DFT results

When ZnPb$_{2}$STe$_{2}$ in No. 156 is calculated with RPBE, the energy of formation is -0.36 eV per atom. When ScCsBr$_{2}$Cl in No. 123 (+2.25% (110) biaxial strain) is calculated with rev-vdW-DF2, the volume is 30.7 Å³ per atom. When HfTi2VS8 in Pmmm is calculated with PBE, the largest spin moment on one atom is 0.984 μB. When 1T-MoTe$_{2}$ (P = 1 GPa) is calculated with LDA, the density of states within about 0.2 eV of the Fermi level is 0.391 states/eV per atom and the mean Fermi velocity is 3.404 10⁵ m/s. We ran PBEsol on In6P3As2Sb in P3m1 (-0.5% biaxial strain in the (0001) plane) and found that its lattice constant a is 4.258 Å, its lattice constant c is 21.11 Å, its density is 5.278 g/cm³, its mean distance to the nearest neighbour is 2.583 Å, its shortest distance from P to its first shell of neighbours is 2.532 Å and its longest distance from P to its first shell of neighbours is 2.584 Å. When AlCuSSe in No. 25 is calculated with PBEsol, the energy of formation is -0.70 eV per atom. When CuAgBr2 in R3m (-2% uniaxial strain along [0001]) is calculated with GFN1-xTB (tight binding), the energy relative to the unstrained cell is 1.258 meV/atom and the uniaxial stress, positive in tension is -0.695 GPa. We ran WC on CePd2Ge2 in I4/mmm (at 8 GPa) and found that its density of states within about 0.2 eV of the Fermi level is 1.470 states/eV per atom. When a two-dimensional (2D) nanosheet of GeS is calculated with optB88-vdW (remark: doubtful: it relaxed to a cell whose proportions differ from the given one's by over 8%), the ionization potential is 5.25 eV. When NbTi$_{2}$ZrSi$_{8}$ in No. 6 (ε_[100] = +1%, uniaxial) is calculated with r2SCAN, the longest distance from Nb to its first shell of neighbours is 2.920 Å and the mean transverse strain is -0.282 %. When unstrained SiO2 (phase not stated) is measured, the band gap is 9.0 eV (indirect). We ran HSE06@PBE on SiO$_{2}$ in No. 9 (ε_[100] = -1.5%, uniaxial) and found that its calculated band gap is 7.37 eV. When Sn2Ge3Si3 in P3m1 (at 4 GPa) is calculated with PET-OMAD-S (machine-learned potential) (remark: without LO-TO splitting), the top optical phonon is 464 cm⁻¹. In the lab, unstrained TaLaO4 (Cmc21) shows a volume of 13.72 Å³/atom (diffraction). When orthorhombic TaLaO$_{4}$ (+0.5% (001) biaxial strain) is calculated with LDA, the volume is 13.2 Å³ per atom. When AlBN$_{2}$ in No. 25 (P = 1.5 GPa) is calculated with r2SCAN+D3(BJ), the mean electron mass is 0.46 electron masses. We ran SevenNet-l3i5 (machine-learned potential) on InAl$_{3}$Sb$_{2}$As$_{2}$ in No. 25 and found that its volume is 28.5 Å³ per atom. Measurements on CsCl (CsCl type, Pm-3m) find a band gap of 8.3 eV (mostly low-temperature values). When rock salt CsCl in No. 225 is calculated with PBEsol, the calculated band gap is 4.89 eV.